Calculated properties

HSE06@PBE run on α-RbAlF4 [#127], point defect Cd_Al, site fraction 1/4 finished: computed widest gap in the density of states around E_F = 6.872 eV, computed energy of the lowest unoccupied state relative to the highest occupied state = 1.006 eV, total magnetization of the cell = 1 Bohr magnetons, largest local spin magnetic moment μ_spin = 0.165 Bohr magnetons
r2SCAN run on CrMnSb2 [Pnnm], V substituting for Cr, 25% V (remark: doubtful: the average over energy may be far from the value at the Fermi level itself, and can even change the other way) finished: spin polarisation near the Fermi level = 12.09 %
PBEsol run on (001) tetragonal LiAlO2 surface [#92], 7.8 Å slab finished: surface energy per unit area = 1.7 J/m^2
r2SCAN run on rhombohedral Ca2TiSnO6 [#146] (remark: doubtful) finished: m_e* = 1.31 m₀
HSEsol run on hexagonal BAs [#194], 2D sheet, 1-layer finished: computed energy band gap = 1.2 eV [measured: bulk BAs (F-43m): band gap = 1.8 eV (approximate value)]
PBE run on (110) tetragonal Ta2NbC3 surface [#139], 8.9 Å slab finished: DOS near E_F (about ±0.2 eV) = 0.355 states/eV per atom
PBEsol run on NiSi, slab model of the (001) surface, thickness ≈ 11 Å, Pd substituted for the outermost Ni finished: WF = 4.6 eV
PBE+D4 run on (010) orthorhombic Au2O3 surface [#43], 12.8 Å slab (remark: doubtful: it includes the strain energy of another functional's geometry) finished: surface energy per unit area = 1.4 J/m^2
PBE+D3(BJ) run on rhombohedral WS2, 2D sheet, 2-layer slab finished: computed energy band gap = 1.4 eV [measured: WS2 (R3m): band gap = 2.56 eV (film, 1 layer, UPS and inverse photoemission)]
HSE06@PBE run on monoclinic ordered Si1.5Ge1.5N4 [#6] finished: computed energy band gap = 4.5 eV
r2SCAN run on orthorhombic Ta2O5 [#65], point defect N_O (site 3 of 3), 5% N-doped, under +0.8% (001) epitaxial strain finished: total magnetization of the cell = 1 Bohr magnetons, largest local spin magnetic moment μ_spin = 0.577 Bohr magnetons
PBEsol run on hexagonal Li2Fe3VO8 [#186], neutral point defect Vac_Fe, 28 atoms per supercell finished: DOS near E_F (about ±0.4 eV) = 0.447 states/eV per atom, spin polarisation near the Fermi level = -81.91 %, total magnetization of the cell = 8 Bohr magnetons, largest local spin magnetic moment μ_spin = 1.460 Bohr magnetons